Computed values

DFT-LDA predicts that ordered Sc$_{0.25}$In$_{0.5}$Al$_{0.25}$N (space group Cmmm, No. 65) has an elastic Debye temperature of 636.8 K.

WC gives rock-salt ScN (space group Fm$\bar{3}$m, No. 225) (+1.5% biaxial strain in the (001) plane) a volume of 11 Å³ per atom. Measurements on unstrained ScN (Fm-3m) find a volume of 11.39 Å³/atom (diffraction).

non-SCC DFTB (tight binding) predicts that SiO$_{2}$ (space group Cc, No. 9) (at 3 GPa) has a volume of 13 Å³ per atom. As measured, SiO2 (Cc) at ambient pressure has a volume of 14.74 Å³/atom (diffraction).

GGA-PBEsol gives AlSb (remark: without LO-TO splitting) a top optical phonon of 312 cm⁻¹. Experimentally, it has a highest zone-centre phonon of 319 cm⁻¹ (infrared reststrahlen reflectivity).